First-principles data

HfZrTiN₃ (space group P3m1, trigonal) (under biaxial strain of +3% in the (0001) plane, other dimensions fixed) was studied in PET-MAD-S 1.6 (machine-learned potential), where its E_strained − E_unstrained equals 29.34 meV atom⁻¹ and its mean in-plane normal stress in the tension-positive convention equals 13.15 GPa. Mg3CTe (space group Pm-3m) (+0.8% biaxial strain in the (001) plane) was studied in DFT-PBE, where its E_strained − E_unstrained equals 0.761 meV atom⁻¹ and its mean in-plane normal stress in the tension-positive convention equals 1.049 GPa. Experiment gives BN (F-43m) a bulk modulus of 400 GPa (zinc blende, Brillouin scattering). BN (space group F-43m) was studied in PET-OMAD-S (machine-learned potential), where its compression modulus equals 364 GPa. InGaSbCl (space group P3m1, trigonal) was studied in PET-OMAD-S (machine-learned potential) (remark: doubtful: it includes the strain energy of another functional's geometry), where its enthalpy of formation equals -0.18 eV per atom. W2MoO9 (space group Cmmm) was studied in DFT-PBEsol, where its unit-cell parameter a equals 7.403 Å, its lattice constant b equals 12.79 Å, its unit-cell edge length c equals 3.802 Å, its ρ_calc equals 5.608 g/cm^3, its average nearest-neighbor distance equals 1.900 Å and its shortest center-to-vertex distance in the W coordination polyhedron equals 1.901 Å. TaSbO₅ (space group Pmc2₁, orthorhombic) was studied in DFT-PBEsol, where its compression modulus equals 196 GPa. Within mBJ, Hf₃GeO₈ (space group P2/m, monoclinic) (at p = 3 GPa) is found to have a directionally averaged hole effective mass (harmonic mean) of 2.207 m_0. MgCo₃O₄ (space group P3m1, trigonal) was studied in DFT-PBEsol, where its ρ_calc equals 4.898 g/cm^3, its average nearest-neighbor distance equals 1.929 Å, its unit-cell parameter a equals 3.176 Å, its unit-cell edge length c equals 10.29 Å and its avg. NN distance at the Co site (4 neighbors) equals 1.938 Å. Within BLYP, Se₂MoO₉ (space group P3̄m1, trigonal) is found to have a mean atomic volume of 14.7 Å³/atom. Sr₂SnTiO₆ (space group P4/mmm, tetragonal) was studied in TPSS, where its enthalpy of formation equals -2.76 eV per atom. ordered Sr₀.₅Ca₀.₅F₂ (space group P4/mmm, tetragonal) was studied in GW (G0W0 from PBE), where its calculated lowest direct band-gap energy E_dir equals 10.06 eV. ordered NbS₁.₅Se₀.₅ (space group P6̄m2, hexagonal) (P6̄m2 ordered phase, 20% dissimilar pairs) was studied in PET-OMAD-S (machine-learned potential) (remark: doubtful: it includes the strain energy of another functional's geometry), where its enthalpy of formation equals -1.06 eV per atom. MgCd₄ZnS₆ (space group P3m1, trigonal) (ε_biax = -1.2% in the (101̄0) plane) was studied in PET-MAD-S 1.6 (machine-learned potential), where its mean atomic volume equals 23.7 Å³/atom. fluorite-type SnO2 (space group Fm-3m) was studied in PET-MAD-S 1.6 (machine-learned potential), where its lowest Γ-point phonon frequency excluding acoustic modes (imaginary reported as negative) equals 310.0 cm-1. ordered AuGa₀.₅Al₀.₅S₂ (space group I4̄, tetragonal) was studied in DFT-PBE, where its unit-cell parameter a equals 5.667 Å, its unit-cell edge length c equals 10.72 Å, its ρ_calc equals 5.971 g/cm^3 and its average nearest-neighbor distance equals 2.351 Å. Within DFT-PBEsol, ordered LuIn₀.₅Ga₀.₅O₃ (space group R3, rhombohedral) is found to have a m_e* of 0.29 m_0. Within PET-OMat-S (machine-learned potential), Mo₂CSi (space group R3̄m, rhombohedral) is found to have a lowest Γ-point phonon frequency excluding acoustic modes (imaginary reported as negative) of 86.88 cm-1. WNbC2 (space group Pmm2) (on the lattice of WVC2) was studied in DFT (LDA), where its DOS within ~0.2 eV of E_F equals 0.527 states/eV per atom and its mean Fermi velocity ⟨v_F⟩ equals 4.218 10⁵ m/s. Within rSCAN, rock-salt LiCl (space group Fm3̄m, cubic) (ε_biax = +2.4% in the (110) plane) (remark: doubtful) is found to have a directionally averaged hole effective mass (harmonic mean) of 1.171 m_0. Experimentally, Bi2O2Se (I4/mmm) has an electron mass of 0.13 m_e (in the basal plane, Shubnikov-de Haas oscillations). Within GLLB-SC, Bi₂O₂Se (space group I4/mmm, tetragonal) is found to have a m_e* of 0.21 m_0. Within DFT-PBEsol, V₆BC₃ (space group Amm2, orthorhombic) is found to have a DOS within ~0.2 eV of E_F of 0.500 states/eV per atom. When Te (P3121) is measured, the volume is 34.00 Å³/atom (diffraction). trigonal Te was studied in optB88-vdW, where its mean atomic volume equals 34.7 Å³/atom. Sn3GeSi2N8 (space group Pm) (-2.4% biaxial strain in the (001) plane) was studied in DFT-PBEsol, where its distance from tin to the furthest atom in its first coordination sphere equals 2.115 Å and its perpendicular strain ε_⊥ along the (001) normal equals 2.119 %. Within revTPSS, TaZr₂C₃ (space group I4/mmm, tetragonal) is found to have a calculated E_g of 0.00 eV.